Simulation summary

We ran LDA on cubic CoPtSi (space group F-43m) and found that its cell volume per atom is 13.1 Å^3/atom. We ran HSE on rhombohedral Ir3SnPb2 (space group R32) and found that its cell volume per atom is 20.2 Å^3/atom. We ran GGA-PBEsol on tetragonal MgAg2SnSe4 (space group P-42m) (+3% axial strain in the [001] direction) and found that its cell volume per atom is 26.8 Å^3/atom. When hexagonal Ba2Zn2SiIn (space group P-6m2) is calculated with LDA, the cell volume per atom is 27.5 Å^3/atom. We ran GAM on SnSiGe2 (space group R3m) (+1.5% biaxial strain in the (0001) plane) and found that its cell volume per atom is 27.3 Å^3/atom. When orthorhombic Na2CaCl4 (space group Cmmm) is calculated with GGA-PBEsol, the cell volume per atom is 25.9 Å^3/atom. In the lab, LaNbO4 (C2/c) shows a volume of 13.95 Å³/atom (diffraction). We ran WC on tetragonal lanthanum niobate (space group I41/amd) and found that its cell volume per atom is 16.4 Å^3/atom. When orthorhombic Sr2IrRuFe2Ge4 (space group C222) is calculated with MACE-MPA-0 (machine-learned potential), the cell volume per atom is 19.2 Å^3/atom. Experiment gives CdTe (F-43m) a volume of 34.01 Å³/atom (diffraction). When cubic cadmium telluride is calculated with r²SCAN, the cell volume per atom is 35.2 Å^3/atom. When tetragonal NiAg8 (space group I4/mmm) is calculated with GGA-PBEsol, the cell volume per atom is 15.9 Å^3/atom. We ran r²SCAN on cubic ordered ScAl0.5Ga0.5 (space group Fm-3m) and found that its cell volume per atom is 18.9 Å^3/atom. When trigonal ordered InP0.75Sb0.25 (space group P3m1) is calculated with GFN1-xTB (tight binding), the cell volume per atom is 28.3 Å^3/atom. We ran SevenNet-l3i5 (machine-learned potential) on monoclinic lutetium stannate (space group C2/m) and found that its cell volume per atom is 15.8 Å^3/atom. We ran GGA-PBEsol on orthorhombic ordered Cd0.5Zn0.5S0.75Se0.25 (space group Cmm2) and found that its cell volume per atom is 22.7 Å^3/atom. We ran r²SCAN+D3(BJ) on trigonal HfZrSnSe6 (space group P312) (-0.5% (0001) biaxial strain) and found that its cell volume per atom is 25.8 Å^3/atom. When orthorhombic NbRu3Al2 (space group Cmmm) is calculated with HSE, the cell volume per atom is 14.0 Å^3/atom. When CaPtAl (Pnma) is measured, the volume is 19.82 Å³/atom (293 K, diffraction). When tetragonal CaPtAl (space group P4/nmm) is calculated with OFR2, the cell volume per atom is 20.6 Å^3/atom. We ran AM05 on MgCd3Te4 (space group I-42m) and found that its cell volume per atom is 34.7 Å^3/atom. We ran PET-OMat-S (machine-learned potential) on Zr3AlC2 MAX phase and found that its cell volume per atom is 16.0 Å^3/atom. When orthorhombic NaInH4 (space group Cmcm) is calculated with r²SCAN, the cell volume per atom is 14.9 Å^3/atom. When cubic SbRh3 (space group Pm-3m) (-2.4% (001) biaxial strain) is calculated with LDA, the cell volume per atom is 14.4 Å^3/atom. We ran PET-OMat-S (machine-learned potential) on tetragonal PrIrSi (space group P4/nmm) and found that its cell volume per atom is 21.0 Å^3/atom. We ran r²SCAN on trigonal ScAuS2 (space group P3m1) and found that its cell volume per atom is 20.7 Å^3/atom. We ran PET-OMAD-S (machine-learned potential) on monoclinic BaWN3 (space group C2/m) and found that its cell volume per atom is 16.7 Å^3/atom.